{"compound": "c-boron nitride", "system": "-1.5% uniaxial strain along [111]", "method": "PET-OMat-S+D3(BJ) (machine-learned potential)", "average volume per atom [Å^3/atom]": 5.8, "experimental value": "unstrained BN (F-43m): volume 5.91 Å³/atom (diffraction)"}
{"compound": "Mg2SnGeP4", "space_group": "I-4", "method": "LDA", "average volume per atom [Å^3/atom]": 22.8}
{"compound": "MgAuZn2Se4", "space_group": "I-42m", "system": "+2.4% biaxial strain in the (001) plane", "method": "r2SCAN+SOC", "average volume per atom [Å^3/atom]": 24.6}
{"compound": "B3 aluminium phosphide", "system": "-1.6% biaxial strain in the (111) plane", "method": "GFN1-xTB (tight binding)", "average volume per atom [Å^3/atom]": 21.0}
{"compound": "GaNbO4", "space_group": "I-4m2", "method": "r2SCAN", "average volume per atom [Å^3/atom]": 12.2, "experimental value": "GaNbO4 (C2): volume 12.59 Å³/atom (diffraction)"}
{"compound": "wurtzite aluminum antimonide", "method": "r2SCAN", "average volume per atom [Å^3/atom]": 29.5, "experimental value": "AlSb (F-43m): volume 28.86 Å³/atom (diffraction)"}
{"compound": "CdTiWO6", "space_group": "No. 149", "method": "r2SCAN", "average volume per atom [Å^3/atom]": 12.1}
{"compound": "ZrRh2Cu", "space_group": "No. 123", "method": "HSE12s", "average volume per atom [Å^3/atom]": 14.6}